Relaxed structures from a DFT study of vanadium (V, which isn't a vacancy) on Nb's site in Nb2O5 (C2/c)

They can include metastable forms and reference structures, such as a clean host or a free molecule. Learned potentials proposed many of the starting structures, and made any amorphous part.

A periodic cell (Nb19O50V), relaxed in r2SCAN with forces of up to 0.46 eV/Å left:
70
Lattice="6.3972 -7.3394 0.0298 -7.8231 -2.4465 5.3619 -4.9713 -7.3394 -5.4214" pbc="T T T"
Nb -0.647 -13.515 -4.055
Nb -3.539 -11.06 -4.077
O -5.192 -6.783 -4.064
V -3.509 -6.143 -4.089
O -1.713 -15.036 -3.412
O -1.75 -10.138 -3.392
O 2.211 -12.018 -2.89
O -4.267 -9.535 -2.894
O -7.109 -10.065 -2.551
O -0.704 -12.507 -2.541
O -0.694 -7.613 -2.517
O -3.223 -6.984 -2.051
O -3.237 -11.891 -2.036
O 3.158 -9.436 -2.003
Nb -4.229 -13.402 -1.357
Nb -1.419 -10.966 -1.35
Nb 2.161 -11.012 -1.386
O 0.366 -10.273 -1.364
Nb -7.815 -8.525 -1.392
Nb -4.237 -8.495 -1.4
O -6.039 -7.788 -1.402
Nb -1.446 -6.081 -1.375
O 0.352 -5.348 -1.357
O -6.034 -12.723 -1.347
Nb 2.138 -6.066 -1.328
O -2.468 -14.331 -0.698
O -8.867 -11.854 -0.723
O -2.451 -9.428 -0.708
O 3.961 -6.977 -0.663
O -2.445 -4.527 -0.699
O -4.978 -10.054 -0.207
O 1.423 -7.6 -0.161
O -4.972 -5.181 -0.212
O 1.426 -2.694 -0.164
O -4.962 -15.012 -0.091
O -7.822 -14.401 0.141
O -7.835 -9.499 0.146
O -1.445 -11.972 0.166
O -1.445 -7.061 0.162
O -1.424 -2.16 0.185
O -3.966 -12.606 0.676
O -10.397 -10.045 0.691
O -3.957 -7.698 0.669
O 2.474 -5.249 0.71
O -3.95 -2.809 0.664
O -6.781 -11.755 1.313
Nb -8.569 -11.038 1.311
Nb -4.985 -11.04 1.316
O -0.357 -9.32 1.333
Nb -2.15 -8.605 1.341
O -6.762 -6.886 1.313
Nb -8.563 -6.191 1.318
Nb -4.978 -6.159 1.323
O -0.358 -4.444 1.338
Nb -2.144 -3.716 1.335
Nb 1.438 -8.615 1.351
O -9.593 -7.725 1.94
O -3.17 -10.147 1.986
O -3.174 -5.245 2
O -5.681 -9.517 2.51
O -5.703 -4.61 2.499
O 0.707 -7.101 2.568
O -8.545 -5.185 2.84
O -2.146 -7.6 2.863
O -4.664 -6.972 3.373
O -4.655 -2.087 3.367
Nb -2.871 -10.981 4.027
O -1.09 -10.238 4.022
Nb -2.867 -6.062 4.039
Nb -5.7 -3.608 4.016

A periodic cell (Nb19O50V, charge +2), relaxed in r2SCAN with forces of up to 0.56 eV/Å left:
70
Lattice="6.3972 -7.3394 0.0298 -7.8231 -2.4465 5.3619 -4.9713 -7.3394 -5.4214" pbc="T T T"
V -3.567 -6.232 -4.213
Nb -0.707 -13.503 -4.056
Nb -3.529 -11.031 -4.084
O -5.226 -6.763 -4.039
O -1.729 -15.051 -3.401
O -1.738 -10.133 -3.388
O 2.842 -11.981 -2.999
O -4.266 -9.53 -2.909
O -0.734 -7.524 -2.598
O -0.728 -12.529 -2.522
O -7.117 -10.069 -2.526
O -3.21 -11.885 -2.006
O 3.151 -9.442 -1.986
O -3.224 -7.008 -2.015
O 0.449 -10.378 -1.497
O -6.053 -12.718 -1.357
Nb -1.419 -10.915 -1.426
Nb -7.826 -8.51 -1.4
Nb -4.265 -8.5 -1.401
O -6.056 -7.783 -1.401
O 0.315 -5.375 -1.369
Nb -4.255 -13.368 -1.336
Nb -1.466 -6.161 -1.29
Nb 2.107 -6.054 -1.331
Nb 2.244 -10.912 -1.14
O -8.882 -11.856 -0.725
O -2.417 -9.423 -0.727
O 3.945 -6.988 -0.662
O -2.502 -14.338 -0.649
O -2.417 -4.561 -0.626
O -4.96 -5.259 -0.293
O -5.008 -15.07 -0.178
O -4.967 -10.057 -0.209
O 1.413 -7.618 -0.167
O 1.42 -2.72 -0.197
O -7.834 -9.503 0.137
O -7.836 -14.391 0.159
O -1.394 -11.875 0.194
O -1.397 -7.094 0.245
O -1.445 -2.185 0.212
O -3.968 -12.584 0.64
O -3.975 -2.835 0.628
O -10.409 -10.066 0.652
O -3.945 -7.727 0.681
O 2.464 -5.255 0.707
Nb -8.49 -5.98 1.222
O -6.78 -11.777 1.322
Nb -8.53 -11.028 1.262
Nb -4.998 -11.013 1.329
O -0.358 -9.355 1.334
O -6.801 -6.896 1.296
Nb -4.98 -6.185 1.293
Nb -2.163 -8.642 1.38
Nb 1.377 -8.535 1.401
O -0.323 -4.482 1.398
Nb -2.077 -3.753 1.387
O -3.179 -10.179 2.008
O -3.191 -5.257 1.988
O -9.97 -7.511 2.093
O -5.712 -4.622 2.433
O -5.7 -9.518 2.505
O 0.69 -7.07 2.553
O -8.556 -5.18 2.847
O -2.15 -7.634 2.895
O -4.679 -6.978 3.36
O -4.663 -2.096 3.35
O -1.083 -10.258 4.038
Nb -2.886 -6.088 4.036
Nb -5.692 -3.64 3.964
Nb -2.858 -10.971 4.07

A periodic cell (Nb19O50V, charge +4), relaxed in r2SCAN with forces of up to 0.79 eV/Å left:
70
Lattice="6.3972 -7.3394 0.0298 -7.8231 -2.4465 5.3619 -4.9713 -7.3394 -5.4214" pbc="T T T"
Nb -0.818 -13.394 -4.08
Nb -3.526 -10.925 -4.095
O -4.998 -6.622 -3.77
O -1.693 -15.01 -3.404
O -1.727 -10.116 -3.419
O -4.276 -9.473 -2.944
O -0.857 -7.558 -2.575
O -4.395 -5.927 -2.622
O -0.7 -12.483 -2.528
O -7.058 -10.051 -2.517
O -3.197 -11.807 -2.032
O 3.132 -9.505 -2.031
O -3.437 -6.898 -2.028
O -6.042 -12.668 -1.374
Nb -1.393 -10.9 -1.377
O 0.436 -10.295 -1.449
Nb -7.831 -8.487 -1.407
O -6.041 -7.765 -1.364
Nb 2.18 -6.096 -1.366
Nb -1.36 -6.035 -1.375
Nb -4.228 -13.243 -1.335
Nb -4.402 -8.743 -1.26
O 0.384 -5.327 -1.331
Nb 2.191 -10.797 -0.899
O -2.452 -9.373 -0.762
O -2.477 -14.29 -0.717
O -8.865 -11.862 -0.731
O 3.976 -6.991 -0.685
O -2.49 -4.521 -0.747
O -4.955 -15.014 -0.244
O -5.052 -10.203 -0.231
O 1.445 -7.596 -0.18
O -4.982 -5.184 -0.243
O 1.427 -2.697 -0.243
O -7.732 -14.435 0.123
O -7.84 -9.497 0.133
O -1.462 -7.043 0.128
O -1.45 -11.91 0.164
O -1.456 -2.2 0.173
O -10.356 -10.066 0.552
O -3.975 -7.754 0.644
O -3.989 -12.628 0.662
O 2.495 -5.222 0.726
O -3.981 -2.754 0.767
V -11.034 -8.574 1.048
Nb -8.48 -6.108 1.249
Nb -8.485 -11.042 1.264
O -0.354 -9.314 1.308
Nb -2.151 -8.603 1.325
O -6.753 -6.903 1.308
Nb -4.949 -6.187 1.304
O -6.759 -11.821 1.366
Nb -4.972 -11.11 1.436
O -0.288 -4.465 1.386
Nb -2.03 -3.733 1.407
Nb 1.332 -8.396 1.463
O -9.712 -7.665 1.899
O -3.184 -10.16 1.985
O -3.161 -5.237 1.967
O -5.7 -4.607 2.402
O -5.723 -9.518 2.463
O 0.666 -6.961 2.535
O -2.132 -7.591 2.833
O -8.548 -5.182 2.815
O -4.65 -6.976 3.349
O -4.653 -2.048 3.332
Nb -5.655 -3.633 3.92
Nb -2.805 -10.98 4.027
Nb -2.85 -6.083 4.019
O -1.062 -10.243 4.08

A periodic cell (Nb19O50V, charge -2, atomic moments summing to 1.9 μB), relaxed in r2SCAN with forces of up to 0.32 eV/Å left:
70
Lattice="6.3972 -7.3394 0.0298 -7.8231 -2.4465 5.3619 -4.9713 -7.3394 -5.4214" pbc="T T T"
Nb -0.604 -13.549 -4.068
O -5.274 -6.832 -4.079
Nb -3.543 -11.112 -4.042
V -3.486 -6.093 -3.978
O -1.71 -15.066 -3.409
O -1.763 -10.149 -3.398
O 2.16 -11.951 -2.885
O -4.282 -9.533 -2.889
O -0.701 -12.52 -2.528
O -7.092 -10.071 -2.55
O -0.696 -7.609 -2.515
O -3.252 -11.907 -2.016
O 3.153 -9.413 -2.007
O -3.216 -6.978 -2.049
O -6.044 -12.685 -1.378
Nb -1.466 -11.036 -1.383
Nb 2.112 -10.977 -1.371
O 0.323 -10.268 -1.378
Nb -7.809 -8.514 -1.394
Nb -4.23 -8.508 -1.393
O -6.026 -7.787 -1.389
Nb -1.448 -6.07 -1.374
O 0.354 -5.346 -1.352
Nb -4.311 -13.54 -1.284
Nb 2.135 -6.064 -1.324
O -2.4 -14.304 -0.702
O -8.837 -11.877 -0.743
O -2.452 -9.425 -0.711
O 3.955 -6.976 -0.669
O -2.459 -4.528 -0.711
O -4.902 -14.972 -0.18
O -4.976 -10.04 -0.203
O 1.428 -7.628 -0.199
O -4.983 -5.161 -0.2
O 1.422 -2.726 -0.136
O -7.823 -14.4 0.14
O -7.793 -9.493 0.14
O -1.423 -11.95 0.192
O -1.432 -7.056 0.16
O -1.426 -2.159 0.175
O -10.313 -10.161 0.609
O -3.946 -12.576 0.689
O -3.951 -7.675 0.677
O 2.44 -5.266 0.683
O -3.945 -2.801 0.673
O -6.787 -11.745 1.279
Nb -8.631 -11.015 1.296
Nb -5.019 -11.047 1.312
O -0.356 -9.318 1.334
Nb -2.152 -8.618 1.322
O -6.754 -6.878 1.327
Nb -8.559 -6.169 1.317
Nb -4.987 -6.13 1.348
O -0.382 -4.441 1.32
Nb -2.164 -3.705 1.332
Nb 1.435 -8.576 1.368
O -3.169 -10.138 1.989
O -9.532 -7.693 1.961
O -3.161 -5.251 1.993
O -5.68 -9.506 2.5
O 0.727 -7.077 2.499
O -5.67 -4.628 2.554
O -2.132 -7.604 2.847
O -8.53 -5.172 2.855
O -4.652 -6.987 3.369
O -4.647 -2.09 3.368
Nb -2.876 -10.982 4.018
O -1.095 -10.233 4.009
Nb -2.857 -6.068 4.036
Nb -5.708 -3.585 4.094

A periodic cell (Nb19O50V, charge -4), relaxed in r2SCAN with forces of up to 0.12 eV/Å left:
70
Lattice="6.3972 -7.3394 0.0298 -7.8231 -2.4465 5.3619 -4.9713 -7.3394 -5.4214" pbc="T T T"
Nb -0.584 -13.529 -4.097
O -5.209 -6.788 -4.08
Nb -3.532 -11.11 -4.03
V -3.482 -6.087 -4.021
O -1.701 -15.046 -3.414
O -1.769 -10.149 -3.403
O 2.215 -12 -2.898
O -4.285 -9.534 -2.885
O -7.082 -10.062 -2.557
O -0.683 -12.518 -2.538
O -0.681 -7.616 -2.512
O -3.209 -6.979 -2.076
O -3.236 -11.898 -2.015
O 3.175 -9.418 -2.018
O -6.029 -12.694 -1.363
Nb -1.431 -11.017 -1.403
Nb 2.146 -11.014 -1.355
O 0.361 -10.279 -1.393
Nb -7.802 -8.523 -1.418
Nb -4.225 -8.508 -1.381
O -6.013 -7.789 -1.382
Nb -1.44 -6.093 -1.405
O 0.356 -5.337 -1.356
Nb -4.278 -13.499 -1.292
Nb 2.124 -6.07 -1.321
O -2.43 -14.322 -0.7
O -8.832 -11.876 -0.73
O -2.43 -9.417 -0.71
O 3.944 -6.967 -0.668
O -2.444 -4.541 -0.701
O -4.956 -10.044 -0.201
O 1.426 -7.622 -0.203
O -4.971 -5.171 -0.202
O -4.923 -14.982 -0.138
O 1.434 -2.71 -0.126
O -7.815 -14.396 0.128
O -7.79 -9.493 0.134
O -1.429 -11.963 0.172
O -1.418 -7.054 0.164
O -1.41 -2.152 0.168
O -10.309 -10.084 0.634
O -3.928 -2.793 0.646
O -3.953 -12.579 0.678
O -3.931 -7.681 0.667
O 2.453 -5.274 0.689
O -6.783 -11.742 1.272
Nb -8.602 -11.008 1.273
Nb -5.001 -11.044 1.339
O -0.345 -9.319 1.326
Nb -2.123 -8.61 1.305
O -6.76 -6.874 1.321
Nb -8.56 -6.166 1.302
O -0.372 -4.441 1.32
Nb -2.15 -3.696 1.304
Nb 1.457 -8.568 1.38
Nb -4.985 -6.143 1.366
O -3.163 -10.14 1.977
O -9.564 -7.707 1.953
O -3.168 -5.242 2.001
O -5.69 -9.502 2.482
O 0.721 -7.092 2.516
O -5.664 -4.625 2.549
O -8.524 -5.171 2.844
O -2.121 -7.605 2.851
O -4.646 -6.982 3.379
O -4.626 -2.099 3.356
Nb -2.871 -10.967 4.005
O -1.08 -10.236 4.002
Nb -2.849 -6.064 4
Nb -5.703 -3.593 4.107

A periodic cell (Nb19O50V, charge -4, atomic moments summing to 3.7 μB), relaxed in r2SCAN with forces of up to 0.16 eV/Å left:
70
Lattice="6.3972 -7.3394 0.0298 -7.8231 -2.4465 5.3619 -4.9713 -7.3394 -5.4214" pbc="T T T"
Nb -0.596 -13.545 -4.091
O -5.288 -6.85 -4.088
Nb -3.544 -11.113 -4.026
V -3.48 -6.13 -3.919
O -1.712 -15.061 -3.413
O -1.755 -10.148 -3.404
O 2.156 -11.967 -2.873
O -4.283 -9.531 -2.891
O -7.088 -10.063 -2.558
O -0.686 -12.526 -2.528
O -0.695 -7.605 -2.515
O -3.241 -11.89 -2.034
O 3.156 -9.409 -2.013
O -3.22 -6.994 -2.009
O -6.055 -12.661 -1.38
Nb -1.483 -11.059 -1.4
Nb 2.095 -10.977 -1.364
O 0.307 -10.267 -1.387
Nb -7.814 -8.512 -1.403
Nb -4.243 -8.521 -1.371
O -6.031 -7.783 -1.391
Nb -1.459 -6.061 -1.387
Nb 2.134 -6.066 -1.316
O 0.354 -5.356 -1.347
Nb -4.337 -13.583 -1.249
O -2.392 -14.298 -0.703
O -8.836 -11.875 -0.744
O -2.447 -9.431 -0.707
O 3.96 -6.966 -0.674
O -2.47 -4.52 -0.707
O -4.927 -14.959 -0.182
O -4.977 -10.042 -0.191
O 1.441 -7.63 -0.197
O -4.992 -5.165 -0.204
O 1.418 -2.723 -0.139
O -7.814 -14.392 0.134
O -7.782 -9.493 0.138
O -1.423 -11.952 0.197
O -1.425 -7.048 0.16
O -1.434 -2.155 0.168
O -10.3 -10.159 0.61
O -3.948 -12.581 0.681
O -3.944 -7.677 0.672
O 2.443 -5.262 0.676
O -3.959 -2.806 0.675
O -6.781 -11.753 1.287
Nb -5.012 -11.059 1.333
Nb -8.623 -11.008 1.29
O -0.361 -9.313 1.317
Nb -2.153 -8.605 1.299
O -6.75 -6.884 1.342
Nb -8.539 -6.174 1.315
O -0.382 -4.441 1.311
Nb -2.158 -3.69 1.312
Nb 1.431 -8.573 1.384
Nb -4.979 -6.114 1.364
O -3.177 -10.14 1.994
O -9.532 -7.686 1.952
O -3.157 -5.244 1.99
O -5.686 -9.506 2.496
O 0.715 -7.076 2.496
O -5.67 -4.624 2.546
O -2.128 -7.598 2.841
O -8.52 -5.172 2.865
O -4.642 -6.989 3.363
O -4.639 -2.082 3.365
Nb -2.871 -10.978 3.994
O -1.085 -10.228 4.007
Nb -2.847 -6.061 4.018
Nb -5.708 -3.595 4.114

A periodic cell (Nb19O50V, charge -3, atomic moments summing to 2.8 μB), relaxed in r2SCAN with forces of up to 0.17 eV/Å left:
70
Lattice="6.3972 -7.3394 0.0298 -7.8231 -2.4465 5.3619 -4.9713 -7.3394 -5.4214" pbc="T T T"
Nb -0.597 -13.545 -4.088
O -5.291 -6.849 -4.091
Nb -3.543 -11.117 -4.025
V -3.481 -6.13 -3.926
O -1.713 -15.068 -3.412
O -1.762 -10.143 -3.406
O 2.161 -11.97 -2.87
O -4.288 -9.528 -2.89
O -7.09 -10.068 -2.557
O -0.687 -12.525 -2.529
O -0.689 -7.604 -2.519
O -3.24 -11.887 -2.035
O 3.157 -9.405 -2.012
O -3.209 -6.992 -2.016
O -6.056 -12.654 -1.379
Nb -1.481 -11.057 -1.398
Nb 2.096 -10.978 -1.365
O 0.314 -10.265 -1.392
Nb -7.816 -8.511 -1.402
Nb -4.239 -8.52 -1.377
O -6.024 -7.789 -1.384
Nb -1.459 -6.069 -1.379
O 0.351 -5.348 -1.357
Nb -4.335 -13.583 -1.251
Nb 2.131 -6.06 -1.327
O -2.39 -14.3 -0.701
O -8.835 -11.877 -0.747
O -2.446 -9.426 -0.703
O 3.946 -6.975 -0.679
O -2.453 -4.521 -0.709
O -4.924 -14.957 -0.185
O -4.972 -10.04 -0.191
O 1.424 -7.63 -0.203
O -4.984 -5.165 -0.201
O 1.421 -2.719 -0.127
O -7.821 -14.398 0.13
O -7.783 -9.493 0.133
O -1.419 -11.951 0.194
O -1.423 -7.052 0.161
O -1.426 -2.154 0.175
O -10.297 -10.16 0.6
O -3.943 -12.577 0.686
O -3.947 -7.672 0.681
O 2.427 -5.265 0.673
O -3.947 -2.799 0.675
O -6.782 -11.752 1.273
Nb -5.016 -11.058 1.327
Nb -8.623 -11.01 1.291
O -0.357 -9.321 1.335
Nb -2.145 -8.618 1.311
O -6.75 -6.884 1.33
Nb -8.551 -6.167 1.317
O -0.384 -4.439 1.313
Nb -2.166 -3.7 1.323
Nb 1.437 -8.561 1.375
Nb -4.988 -6.127 1.356
O -3.165 -10.135 1.989
O -9.526 -7.683 1.956
O -3.158 -5.25 1.991
O -5.685 -9.508 2.498
O 0.721 -7.079 2.496
O -5.665 -4.623 2.549
O -2.131 -7.6 2.841
O -8.524 -5.166 2.859
O -4.659 -6.986 3.365
O -4.647 -2.091 3.375
Nb -2.876 -10.982 4.011
O -1.093 -10.227 4.006
Nb -2.842 -6.057 4.024
Nb -5.714 -3.593 4.108

A periodic cell (Nb19O50V, charge -1, atomic moments summing to 1 μB), relaxed in r2SCAN with forces of up to 0.17 eV/Å left:
70
Lattice="6.3972 -7.3394 0.0298 -7.8231 -2.4465 5.3619 -4.9713 -7.3394 -5.4214" pbc="T T T"
Nb -0.593 -13.547 -4.063
Nb -3.532 -11.07 -4.087
O -5.244 -6.828 -4.058
V -3.485 -6.07 -4.063
O -1.721 -15.048 -3.411
O -1.76 -10.148 -3.399
O 2.168 -11.99 -2.894
O -4.274 -9.529 -2.903
O -7.099 -10.066 -2.554
O -0.715 -12.506 -2.534
O -0.697 -7.618 -2.515
O -3.221 -6.971 -2.062
O -3.256 -11.891 -2.03
O 3.157 -9.426 -2.011
Nb -4.235 -13.419 -1.351
O -6.032 -12.719 -1.352
Nb -1.407 -10.987 -1.38
Nb 2.153 -11.001 -1.386
O 0.362 -10.253 -1.365
Nb -7.806 -8.514 -1.4
Nb -4.228 -8.499 -1.407
O -6.031 -7.783 -1.393
Nb -1.45 -6.085 -1.382
O 0.349 -5.347 -1.366
Nb 2.132 -6.057 -1.326
O -2.45 -14.315 -0.705
O -8.852 -11.872 -0.743
O -2.448 -9.426 -0.722
O 3.954 -6.977 -0.662
O -2.45 -4.527 -0.708
O -4.973 -10.042 -0.212
O 1.421 -7.608 -0.175
O -4.976 -5.165 -0.21
O 1.409 -2.721 -0.183
O -4.939 -15.008 -0.113
O -7.824 -14.405 0.14
O -7.806 -9.487 0.135
O -1.442 -11.959 0.165
O -1.433 -7.056 0.159
O -1.426 -2.165 0.17
O -10.35 -10.13 0.629
O -3.964 -12.593 0.677
O -3.95 -7.681 0.669
O 2.451 -5.253 0.688
O -3.946 -2.807 0.663
O -6.799 -11.734 1.278
Nb -8.632 -11.001 1.288
Nb -5.021 -11.044 1.308
O -0.355 -9.314 1.334
Nb -2.154 -8.614 1.329
O -6.757 -6.873 1.312
Nb -8.563 -6.175 1.313
Nb -4.983 -6.138 1.335
O -0.363 -4.443 1.338
Nb -2.141 -3.717 1.333
Nb 1.444 -8.606 1.351
O -9.559 -7.708 1.94
O -3.173 -10.141 1.984
O -3.158 -5.249 1.994
O -5.683 -9.515 2.51
O -5.675 -4.614 2.529
O 0.703 -7.092 2.553
O -8.536 -5.173 2.841
O -2.139 -7.606 2.853
O -4.656 -6.981 3.364
O -4.65 -2.081 3.363
Nb -2.873 -10.975 4.02
O -1.096 -10.228 4.006
Nb -2.859 -6.069 4.038
Nb -5.705 -3.575 4.059

A periodic cell (Nb19O50V, charge +1, atomic moments summing to 0.8 μB), relaxed in r2SCAN with forces of up to 0.13 eV/Å left:
70
Lattice="6.3972 -7.3394 0.0298 -7.8231 -2.4465 5.3619 -4.9713 -7.3394 -5.4214" pbc="T T T"
Nb -0.65 -13.509 -4.054
Nb -3.55 -11.063 -4.074
O -5.186 -6.785 -4.054
V -3.519 -6.137 -4.084
O -1.713 -15.031 -3.407
O -1.755 -10.123 -3.391
O 2.208 -12.037 -2.88
O -4.27 -9.534 -2.899
O -7.103 -10.059 -2.551
O -0.706 -12.494 -2.542
O -0.691 -7.594 -2.534
O -3.215 -6.988 -2.06
O -3.237 -11.887 -2.037
O 3.167 -9.456 -2.004
Nb -4.233 -13.395 -1.36
Nb 2.147 -11.009 -1.366
O 0.365 -10.261 -1.366
Nb -7.81 -8.524 -1.396
Nb -4.245 -8.503 -1.398
O -6.039 -7.78 -1.4
Nb -1.432 -6.092 -1.368
O 0.353 -5.341 -1.36
O -6.037 -12.719 -1.348
Nb -1.418 -10.964 -1.349
Nb 2.137 -6.065 -1.329
O -2.476 -14.341 -0.693
O -8.873 -11.856 -0.715
O -2.458 -9.428 -0.707
O 3.96 -6.982 -0.659
O -2.457 -4.544 -0.698
O -4.984 -10.053 -0.216
O 1.422 -7.597 -0.165
O -4.982 -5.172 -0.208
O 1.422 -2.678 -0.157
O -4.972 -15.009 -0.075
O -7.821 -14.406 0.142
O -7.835 -9.511 0.142
O -1.44 -11.973 0.169
O -1.433 -7.073 0.165
O -1.417 -2.17 0.179
O -3.959 -12.604 0.671
O -10.39 -10.023 0.688
O -3.952 -7.691 0.662
O 2.473 -5.243 0.707
O -3.943 -2.806 0.655
O -6.766 -11.773 1.323
Nb -8.534 -11.051 1.303
Nb -4.974 -11.032 1.309
O -0.355 -9.329 1.334
Nb -2.143 -8.61 1.344
Nb 1.434 -8.61 1.349
O -6.769 -6.896 1.313
Nb -8.555 -6.177 1.307
Nb -4.983 -6.167 1.328
O -0.362 -4.45 1.339
Nb -2.143 -3.715 1.338
O -9.621 -7.716 1.943
O -3.172 -10.149 1.988
O -3.183 -5.239 2.002
O -5.681 -9.528 2.513
O -5.714 -4.62 2.493
O 0.705 -7.107 2.572
O -8.552 -5.182 2.838
O -2.143 -7.598 2.862
O -4.664 -6.975 3.365
O -4.647 -2.094 3.363
Nb -2.857 -10.971 4.031
O -1.085 -10.228 4.024
Nb -2.865 -6.067 4.037
Nb -5.702 -3.615 4.007

A periodic cell (Nb19O50V, charge +4), relaxed in r2SCAN with forces of up to 0.91 eV/Å left:
70
Lattice="6.3972 -7.3394 0.0298 -7.8231 -2.4465 5.3619 -4.9713 -7.3394 -5.4214" pbc="T T T"
Nb -3.465 -10.995 -4.156
Nb -0.684 -13.528 -4.071
O -5.131 -6.848 -4.108
V -3.492 -6.473 -3.747
O -1.721 -15.019 -3.391
O -1.723 -10.137 -3.423
O 2.1 -12.008 -3.036
O -4.254 -9.529 -2.957
O -0.636 -12.499 -2.575
O -7.083 -10.083 -2.541
O -0.734 -7.594 -2.549
O -3.17 -11.842 -2.121
O -3.291 -7.017 -2.088
O 3.163 -9.486 -2.046
Nb -4.127 -13.241 -1.386
Nb -1.357 -10.953 -1.366
O 0.429 -10.251 -1.381
Nb -7.833 -8.56 -1.415
O -6.051 -7.824 -1.408
Nb -1.356 -6.069 -1.381
Nb 2.2 -6.074 -1.355
O -6.019 -12.791 -1.303
Nb -4.328 -8.683 -1.346
O 0.397 -5.338 -1.334
Nb 2.213 -10.805 -1.005
O -2.442 -9.449 -0.751
O -2.629 -14.412 -0.693
O -8.856 -11.878 -0.739
O 3.99 -7.004 -0.703
O -2.459 -4.546 -0.716
O -4.985 -10.191 -0.271
O -4.965 -5.221 -0.326
O 1.425 -2.711 -0.27
O 1.448 -7.571 -0.152
O -7.643 -14.444 0.145
O -1.517 -12.034 0.098
O -7.851 -9.516 0.14
O -1.438 -7.069 0.138
O -1.423 -2.211 0.154
O -4.016 -12.692 0.646
O -3.961 -7.743 0.617
O -10.434 -10.035 0.66
O 2.595 -5.219 0.66
O -3.966 -2.771 0.702
O -5.745 -14.188 1.048
Nb -4.973 -6.183 1.239
Nb -8.482 -11.057 1.286
O -0.361 -9.346 1.282
Nb -2.149 -8.609 1.299
O -6.764 -6.904 1.261
Nb -8.569 -6.241 1.3
O -6.746 -11.777 1.362
Nb -4.963 -11.032 1.385
Nb 1.334 -8.467 1.432
O -0.265 -4.478 1.397
Nb -2.011 -3.747 1.353
O -9.72 -7.735 1.947
O -3.162 -10.189 1.963
O -3.14 -5.25 1.966
O -5.687 -4.615 2.376
O -5.687 -9.514 2.459
O 0.633 -7.079 2.606
O -2.141 -7.619 2.828
O -8.546 -5.208 2.8
O -4.637 -6.978 3.332
O -4.647 -2.098 3.321
Nb -5.654 -3.66 3.909
Nb -2.782 -10.984 4.007
O -1.039 -10.237 4.007
Nb -2.84 -6.067 3.958

A periodic cell (Nb19O50V, charge +3, atomic moments summing to 0.9 μB), relaxed in r2SCAN with forces of up to 0.45 eV/Å left:
70
Lattice="6.3972 -7.3394 0.0298 -7.8231 -2.4465 5.3619 -4.9713 -7.3394 -5.4214" pbc="T T T"
Nb -0.655 -13.477 -4.069
Nb -3.469 -10.995 -4.124
O -5.145 -6.754 -4.14
O -1.712 -15.007 -3.409
O -1.726 -10.118 -3.424
O -4.238 -9.477 -2.934
O -0.683 -12.485 -2.553
O -0.841 -7.557 -2.564
O -7.073 -10.042 -2.529
O -4.196 -5.797 -2.501
O -3.199 -11.828 -2.031
O 3.134 -9.516 -2.048
O -3.407 -6.813 -1.94
O 0.431 -10.312 -1.454
O -6.041 -12.655 -1.368
Nb -1.4 -10.942 -1.365
Nb -7.83 -8.488 -1.408
O -6.042 -7.767 -1.39
Nb -1.343 -6.027 -1.374
Nb -4.239 -13.266 -1.327
Nb -4.371 -8.714 -1.29
Nb 2.199 -6.082 -1.325
O 0.401 -5.312 -1.324
Nb 2.188 -10.836 -0.939
O -2.443 -9.385 -0.753
O -2.486 -14.296 -0.72
O -8.865 -11.836 -0.731
O 3.973 -6.994 -0.687
O -2.458 -4.515 -0.706
O -4.974 -14.969 -0.172
O -5.037 -10.161 -0.231
O 1.429 -7.605 -0.189
O -5.004 -5.168 -0.187
O 1.428 -2.698 -0.234
O -7.798 -14.378 0.126
O -7.849 -9.484 0.138
O -1.449 -7.043 0.129
O -1.458 -11.943 0.162
O -1.45 -2.192 0.172
O -10.391 -10.057 0.585
O -3.985 -12.606 0.659
O -3.969 -7.743 0.664
O 2.514 -5.238 0.694
O -3.984 -2.758 0.72
V -11.187 -8.612 1.094
Nb -8.512 -11.03 1.266
O -0.351 -9.308 1.31
Nb -2.149 -8.599 1.324
O -6.778 -6.909 1.307
Nb -8.544 -6.169 1.276
Nb -4.977 -6.207 1.328
O -6.77 -11.786 1.354
Nb -4.983 -11.079 1.427
O -0.281 -4.445 1.394
Nb -2.028 -3.736 1.396
Nb 1.343 -8.397 1.457
O -9.72 -7.688 1.908
O -3.175 -10.158 1.986
O -3.16 -5.228 1.972
O -5.703 -4.612 2.429
O -5.7 -9.513 2.489
O 0.649 -6.977 2.541
O -2.131 -7.588 2.84
O -8.554 -5.196 2.818
O -4.652 -6.964 3.347
O -4.655 -2.052 3.328
Nb -5.659 -3.622 3.938
Nb -2.808 -10.989 4.021
O -1.069 -10.241 4.029
Nb -2.856 -6.064 4.012
